{"formula": "hexagonal ScZr3", "sg": "No. 194", "xc": "r2SCAN meta-GGA", "V/N [Å³ per atom]": 24}
{"formula": "Nb8W", "sg": "I4/mmm", "xc": "r2SCAN meta-GGA", "crystal density [g/cm3]": 9.63, "signed distance to the hull of all other phases (positive above) [meV/atom]": 6, "cohesive energy per atom [eV/atom]": 6.61, "density of states at the Fermi energy [per eV per atom]": 1.23}
{"formula": "tetragonal ThSiS", "sg": "No. 139", "xc": "r²SCAN+rVV10", "calculated VBM–CBM gap [eV]": 0.0}
{"formula": "La2S3", "sg": "Pnma", "xc": "r²SCAN+rVV10", "static εr": 18, "measured": "La2S3 (γ, Th3P4-defect structure, I-43d): static permittivity = 17.2"}
{"formula": "hexagonal Zr5Ga3", "sg": "No. 193", "xc": "r2SCAN meta-GGA", "elongation of the equilibrium crystal shape": 1, "flatness of the Wulff construction": 1.13, "percentage area of the main crystallographic form in the equilibrium habit [%]": 35, "mean surface energy of the equilibrium morphology [J/m^2]": 1.809, "formation energy of a 5 nm nanoparticle [eV/atom]": -0.299, "particle sphericity from the Wulff construction": 0.98}
{"formula": "hexagonal HfZrAg2Ga2(0001) surface", "sg": "No. 187", "xc": "r2SCAN meta-GGA", "WF [eV]": 3.0}
{"formula": "orthorhombic Ti4AgN2", "sg": "No. 63", "xc": "r2SCAN meta-GGA", "calculated VBM–CBM gap [eV]": 0.0}
{"formula": "cubic TiNb4Mo3(110) surface", "sg": "No. 229", "xc": "r2SCAN meta-GGA", "surface formation energy [J/m^2]": 2.5}
{"formula": "tetragonal ZnAs2", "sg": "No. 96", "xc": "HSE06 hybrid DFT", "calculated minimum vertical gap between the valence and conduction bands [eV]": 1.77, "calculated E_gap with SO coupling [eV]": 1.74, "crystal density [g/cm3]": 5.03, "signed distance to the hull of all other phases (positive above) [meV/atom]": -85, "measured": "ZnAs2 (P21/c): band gap = 0.98 eV (300 K, exciton line in transmission plus binding energy), band gap = 0.92 eV, density = 5.08 g/cm³"}
{"formula": "hexagonal Sc3GaN2", "sg": "No. 194", "xc": "r2SCAN meta-GGA", "crystal density [g/cm3]": 4.52, "signed distance to the hull of all other phases (positive above) [meV/atom]": 39, "cohesive energy per atom [eV/atom]": 5.73, "density of states at the Fermi energy [per eV per atom]": 0.32}
{"formula": "orthorhombic AgSbS(201) surface", "sg": "No. 62", "xc": "r2SCAN meta-GGA", "surface formation energy [J/m^2]": 0.3}
{"formula": "wurtzite ZnO", "sg": "P63mc", "case": "K on Zn's site", "xc": "r²SCAN, against HSE06's band edges", "acceptor energy level EA measured from the top of the valence band [eV]": 0.57, "depth ΔE of the deepest defect level from the closer of Ec and Ev [eV]": 0.57}
{"formula": "orthorhombic TaMoB(001) surface", "sg": "No. 63", "xc": "r2SCAN meta-GGA", "WF [eV]": 3.9}
{"formula": "orthorhombic Tl2PbSb", "sg": "No. 57", "xc": "r²SCAN+rVV10", "V/N [Å³ per atom]": 31}
{"formula": "Cu2In2Te3S", "sg": "C2", "xc": "HSE06+D3", "calculated minimum vertical gap between the valence and conduction bands [eV]": 1.16, "calculated E_gap with SO coupling [eV]": 0.99, "crystal density [g/cm3]": 6.01, "signed distance to the hull of all other phases (positive above) [meV/atom]": 18}
{"formula": "Cu5Al", "sg": "P-62m", "xc": "r2SCAN meta-GGA", "bulk elastic modulus [GPa]": 155}